crystal; space group; system; method; remark; result; measured
vanadium boride V3B4; #71; -; DFT (r2SCAN); -; "lattice constant a 2.968 Å; lattice constant b 3.025 Å; lattice constant c 13.15 Å; density 5.513 g/cm³; mean distance to the nearest neighbour 1.951 Å; shortest distance from V to its first shell of neighbours 2.205 Å"; a = 2.982, b = 3.06, c = 13.225 Å (295 K, diffraction, on the paper's own axes), density = 5.5 g/cm³ (specific gravity)
TaSi2C3; #156; -; DFT (r2SCAN); -; volume 11.6 Å³ per atom; -
intermetallic Ti2VCu; #131; -; DFT-PBEsol; -; lowest optical phonon at the zone centre (negative if imaginary) 150.3 cm⁻¹; -
Ta4C2Se2TeS; #8; -; DFT (LDA); -; density of states within about 0.4 eV of the Fermi level 0.224 states/eV per atom; -
YGaF6; Fm-3m; +2% biaxial strain in the (001) plane, other dimensions held; hybrid DFT (HSE06); -; computed smallest direct gap 8.694 eV; -
intermetallic CaLa2Ga3; #123; -; DFT (r2SCAN); -; formation energy -0.57 eV per atom; -
Mg2ZnO3; Immm; -; r2SCAN+D3(BJ); -; volume 9.3 Å³ per atom; -
Ta6C5; C2/m; -; DFT (r2SCAN); without LO-TO splitting; highest zone-center phonon frequency 719 cm⁻¹; -
OsPSb; #31; -; DFT (r2SCAN); -; volume 18.1 Å³ per atom; -
hexagonal Li3P; #194; at 6 GPa; HSE06@PBE; -; computed smallest direct gap 2.829 eV; -
TaSi5C4Ge2; #156; -; hybrid DFT (HSE06); -; formation energy 0.22 eV per atom; -
CdAg2GeSe2Te2; #5; under uniaxial strain of +0.5% in the [010] direction; DFT-PBEsol; -; lowest optical phonon at the zone centre (negative if imaginary) 27.44 cm⁻¹; -
intermetallic Mg2PtAg; #123; -; DFT-PBEsol; -; elastic Debye temperature 249.4 K; -
sodium lithium indium telluride NaLiIn2Te4; #82; +3% shear deformation between [001] and [100]; HISS; -; computed smallest direct gap 2.421 eV; -
intermetallic ScAgGa; #187; -; PET-MAD-S 1.6 (machine-learned potential); -; "elastic constant C44 35.50 GPa; Poisson's ratio (Hill average) 0.277; longitudinal speed of sound in a polycrystal 4.674 km/s; transverse speed of sound in a polycrystal 2.595 km/s; elastic Debye temperature 326.1 K"; -
SnHgCdGeAs4; #82; -; DFT (r2SCAN); -; formation energy -0.06 eV per atom; -
intermetallic Mg2AuAg; #119; -; OFR2; -; "density of states within about 0.2 eV of the Fermi level 0.209 states/eV per atom; mean Fermi velocity 10.73 10⁵ m/s; energy relative to the Fm-3m structure 44.57 meV/atom"; -
zirconium tantalum aluminum carbide ZrTaAlC; #164; -; SCAN+rVV10; -; volume 15.5 Å³ per atom; -
Au2In2S3Se; C2; -; MS0; doubtful; hole mass (harmonic mean over directions) 1.511 m_e; -
rubidium chloride RbCl2; #139; -; HLE16; -; "mean electronic relative permittivity 2.630; long-wavelength refractive index (mean over directions) 1.622; birefringence (extraordinary less ordinary index) 0.690"; -
potassium bismuth fluoride KBiF4; #141; -; hybrid DFT (HSE06); -; mean electron effective mass 1.09 electron masses; -
InScSb2S6; #160; -; hybrid DFT (HSE06); -; computed band gap 1.18 eV; -
potassium aluminum bismuth hydride KAlBiH; #156; -; r2SCANh; -; volume 26.3 Å³ per atom; -
CaMo2O5; P21/m; +1.5% biaxial strain in the (100) plane; PET-MAD-S 1.6 (machine-learned potential); -; "energy relative to the unstrained cell 4.009 meV/atom; mean in-plane stress, positive in tension 3.236 GPa"; -